Ba3Bi2TeO9 (P-3c1): calculated and measured properties

### Lattice constant c
| source | value | notes |
|---|---|---|
| HSE06+D3 | 14.58 Å | calculated |
| revTPSS | 14.81 Å | calculated |
| MS2 | 14.79 Å | calculated |
| AM05 | 14.78 Å | calculated |
| DFT-PBE | 15 Å | calculated |
| DFT-r2SCAN | 14.81 Å | calculated |
| DFT-HSE06 | 14.81 Å | calculated |
| DFT (LDA) | 14.49 Å | calculated |
| DFT-PBEsol | 14.7 Å | calculated |
| SCAN | 14.78 Å | calculated |
| PBE0 | 14.82 Å | calculated |
| optB86b-vdW | 14.79 Å | calculated |
| PBE+D3 | 14.82 Å | calculated |
| r2SCAN+rVV10 | 14.71 Å | calculated |
| lab | 14.864 Å | diffraction |

### Lattice constant a
| source | value | notes |
|---|---|---|
| optB86b-vdW | 6.224 Å | calculated |
| DFT-PBEsol | 6.188 Å | calculated |
| DFT-HSE06 | 6.196 Å | calculated |
| rVV10 | 6.283 Å | calculated |
| DFT-r2SCAN | 6.211 Å | calculated |
| BLYP | 6.334 Å | calculated |
| PBE0 | 6.197 Å | calculated |
| HSE06+D3 | 6.151 Å | calculated |
| LAK | 6.275 Å | calculated |
| vdW-DF3-opt2 | 6.222 Å | calculated |
| DFT-PBE | 6.26 Å | calculated |
| DFT (LDA) | 6.138 Å | calculated |
| r2SCANh | 6.197 Å | calculated |
| PBE+D3 | 6.225 Å | calculated |
| lab | 6.183 Å | diffraction |

### Volume
| source | value | notes |
|---|---|---|
| DFT (LDA) | 15.77 Å³/atom | calculated |
| DFT-PBE | 16.98 Å³/atom | calculated |
| AM05 | 16.41 Å³/atom | calculated |
| PBE0 | 16.43 Å³/atom | calculated |
| LAK | 17.03 Å³/atom | calculated |
| DFT-PBEsol | 16.25 Å³/atom | calculated |
| r2SCANh | 16.38 Å³/atom | calculated |
| DFT-HSE06 | 16.42 Å³/atom | calculated |
| vdW-DF-cx | 16.35 Å³/atom | calculated |
| revPBE+D3 | 16.63 Å³/atom | calculated |
| MS2 | 16.41 Å³/atom | calculated |
| vdW-DF2 | 17.87 Å³/atom | calculated |
| B3LYP | 17.05 Å³/atom | calculated |
| DFT-r2SCAN | 16.51 Å³/atom | calculated |
| lab | 16.41 Å³/atom | diffraction |